Calculated properties

Formula	Space group	System	Theory	Remark	Result	experiment
Co2Mo	Cmcm	5 GPa	GGA-PBEsol	without LO-TO splitting	highest Γ-point phonon frequency 305 cm-1	-
NbRbS2	P-6m2	in the KNbS2 lattice	HSE06 hybrid DFT	-	calculated E_g 1.15 eV	-
Ba2BiLaO6	R-3	-	r2SCAN meta-GGA	doubtful: the cell is unstable against strain in DFT	second-order elastic constant C11 166.5 GPa; second-order elastic constant C12 114.5 GPa; second-order elastic constant C13 78.61 GPa; second-order elastic constant C33 161.2 GPa; second-order elastic constant C44 12.63 GPa	-
Hf4N4SO	Cmmm	-	GGA-PBEsol	doubtful	electron band mass 0.31 m_0	-
PbRhF6	R-3	-	SevenNet-l3i5 (machine-learned potential)	-	lowest optical-branch frequency at the BZ center (negative for an imaginary mode) 88.29 cm-1	-
Ge3O2Se4	P1	-	SevenNet-0 (machine-learned potential)	-	isotropic shear modulus μ (Hill approximation) 12.23 GPa; Young's modulus (Voigt–Reuss–Hill average) 31.44 GPa; highest Γ-point phonon frequency of the simulation cell 695.3 cm-1; E_mix (ref. GeO2 and GeSe2, both P3121) 95.17 meV per atom; Voigt-Reuss-Hill Poisson ratio ν_VRH 0.285; aggregate compressional wave velocity V_P 3.107 km s⁻¹	-
Co2Si3Ge	Pn-3m	-	r2SCAN meta-GGA	-	formation enthalpy -0.29 eV/atom	-
elemental fluorine (F)	P63/m	-	HSE06+D3	-	lowest optical-branch frequency at the BZ center (negative for an imaginary mode) -41.52 cm-1	-
Zn3S2Se	P3m1	-	PET-OMAD-S+D3(BJ) (machine-learned potential)	-	volume per atom 19.6 Å³/atom	-
Rb2KTlCl4	P2/m	-	r2SCAN meta-GGA	-	ε_s 7.3	-
half-Heusler BiHfIr	-	-	GGA-PBEsol	without LO-TO splitting	highest Γ-point phonon frequency 159 cm-1	-
AsBaMg2Sb	P3m1	-	r2SCAN meta-GGA	-	calculated smallest direct gap 1.474 eV	-
NiTi2	I4/mmm	under biaxial strain of -1.2% in the (001) plane	r2SCAN meta-GGA	-	volume per atom 14.3 Å³/atom	unstrained NiTi2 (Fd-3m): volume 14.94 Å³/atom (diffraction)
BaSr3Au4Sb4	C2/m	-	PET-OMat-S (machine-learned potential)	-	isotropic shear modulus μ (Hill approximation) 24.94 GPa; Young's modulus (Voigt–Reuss–Hill average) 63.28 GPa; Voigt-Reuss-Hill Poisson ratio ν_VRH 0.269; aggregate compressional wave velocity V_P 3.180 km s⁻¹; transverse sound velocity v_t of the polycrystalline aggregate 1.789 km s⁻¹; Debye temperature from elastic wave velocities 191.2 K	-
HfO8Sn3	I-42m	-	PET-OMat-S (machine-learned potential)	-	volume per atom 11.8 Å³/atom	-
GeHfMo	Pnma	uniaxial strain ∥ [010]: +1.5%	r2SCAN+D3(BJ)	-	mean density of states in a window of roughly ±0.4 eV centred on E_F 0.407 states/eV per atom; energy relative to the unstrained structure 1.661 meV per atom; axial stress under uniaxial loading (tensile positive) 2.182 GPa	-
Fr2Cu2TiTe4	C222	-	GGA-PBEsol	-	calculated E_g 0.90 eV	-
I6MgPb2	C2/m	-	r2SCAN+rVV10	-	formation enthalpy -1.15 eV/atom	-
Au2LuO6Sc	P2/m	under biaxial strain of +4.5% in the (100) plane	DFT-LDA	doubtful: the gap is so narrow that the bands may be crossed or inverted	calculated smallest direct gap 0.311 eV	-
LaNi2P2	I4/mmm	under biaxial strain of -1% in the (001) plane	GGA-PBEsol	-	ρ_0λ along c 13.01 10⁻¹⁶ Ω m²; energy relative to the unstrained structure 2.210 meV per atom; average of the two in-plane principal stresses (tension taken as positive) -2.497 GPa	-
niobium disulphide (NbS2)	R-3m	1 GPa	rVV10	-	lowest optical-branch frequency at the BZ center (negative for an imaginary mode) 206.7 cm-1	-
2H-tin(IV) sulfide	-	uniaxial strain ∥ [11-20]: +1.6%	HSE06+D3(BJ)	-	volume per atom 21.8 Å³/atom	-
HgMgS2	Pmc21	-	r2SCAN+D3(BJ)-ATM	-	direction-averaged hole mass m_h (harmonic mean) 0.572 m_0	-
InNZr3	Pm-3m	-	vdW-DF-cx	-	lowest optical-branch frequency at the BZ center (negative for an imaginary mode) 134.6 cm-1	-